| formula | symmetry | system | theory | result | measured |
|---|---|---|---|---|---|
| Ba2AlTaO6 | Fm-3m, #225 | - | DFT (r2SCAN) | polycrystalline shear modulus in the Voigt-Reuss-Hill approximation 105.4 GPa; modulus of elasticity (Hill average) 264.1 GPa; Poisson's ratio (Voigt–Reuss–Hill average) 0.253; polycrystalline P-wave velocity 6.484 km/s; polycrystalline transverse sound velocity 3.728 km/s | - |
| Hg2Cd2Se3Te | Pm, #6 | - | DFT (r2SCAN) | polycrystalline shear modulus in the Voigt-Reuss-Hill approximation 13.44 GPa; modulus of elasticity (Hill average) 36.81 GPa; Poisson's ratio (Voigt–Reuss–Hill average) 0.369; polycrystalline P-wave velocity 3.115 km/s; polycrystalline transverse sound velocity 1.417 km/s; Debye temperature from elastic constants 151.9 K | - |
| löllingite (FeAs2) | - | 8 GPa | PET-OMAD-S (machine-learned potential) | polycrystalline shear modulus in the Voigt-Reuss-Hill approximation 77.34 GPa; modulus of elasticity (Hill average) 203.0 GPa; Poisson's ratio (Voigt–Reuss–Hill average) 0.312; polycrystalline P-wave velocity 5.913 km/s; polycrystalline transverse sound velocity 3.088 km/s; Debye temperature from elastic constants 426.4 K | FeAs2 (Pnnm) at ambient pressure: Debye temperature = 510 K (single crystal, calorimetric, specific heat) |
| InAl2P3 | Imm2, #44 | - | PET-OMAD-S (machine-learned potential) | polycrystalline shear modulus in the Voigt-Reuss-Hill approximation 36.55 GPa; modulus of elasticity (Hill average) 94.54 GPa; Poisson's ratio (Voigt–Reuss–Hill average) 0.293; empirically estimated Vickers hardness 5.520 GPa; polycrystalline P-wave velocity 6.152 km/s; polycrystalline transverse sound velocity 3.328 km/s | - |